Calculated properties

| Crystal | Symmetry | Case | expt. | Method | Remark | Result |
|---|---|---|---|---|---|---|
| Na2Ca(O2)2 | P21/c | - | - | DFT-HSE06 | - | mean atomic volume 12.7 Å3/atom |
| Ca2Os3Rh | P63/mmc | - | - | DFT-r2SCAN | - | net spin moment 0.00 Bohr magnetons per atom |
| Cu13O7 | C2/c | (100) surface plane | - | r2SCAN+U+rVV10 | - | vacuum work function 6.16 eV |
| Cu11O3 | I-4m2 | - | - | DFT-r2SCAN | the magnetic order is undecided | net spin moment 0.02 Bohr magnetons per atom |
| SrCaW2O8 | P-1 | - | - | an estimate of Ce³⁺'s light (r2SCAN+U ΔSCF and a learned potential's force constants) | - | predicted Stokes shift ΔS of the Ce³⁺ activator 0.65 eV; estimated PL linewidth of each Ce(III) doublet component at room temperature 335 meV |
| TaVO5 | Pnma | (100) surface, on: anion | - | r2SCAN+U | - | anion-site hydrogen adsorption energy ΔE_ads -0.28 eV |
| alpha-Ti | P63/mmc | (0001) surface plane | Ti (P63/mmc): mean surface energy 1.7 J/m² | DFT-r2SCAN | - | surface energy 2.20 J/m² |
| Co2Ni2Pt5 | P4/mmm | - | - | DFT-r2SCAN | - | formation enthalpy -0.13 eV atom⁻¹ |
| BaLa2NiS2 | P-3m1 | - | - | DFT-r2SCAN | - | ρ_calc 5.33 g/cm³; E_hull (compound itself excluded from the hull) 127 meV atom⁻¹; E_coh 4.99 eV atom⁻¹ |
| MgMo9Zn7Al18Ge | P1 | - | - | DFT-r2SCAN | - | mean atomic volume 14.8 Å3/atom |
| CaCu2Be2Si | Cmmm | - | - | DFT-PBEsol | - | bulk modulus 107 GPa |
| delafossite AgScO2 | - | - | optical gap 3.8 eV (powder, diffuse reflectance) | DFT-HSE06 | - | calculated band-gap energy 3.51 eV |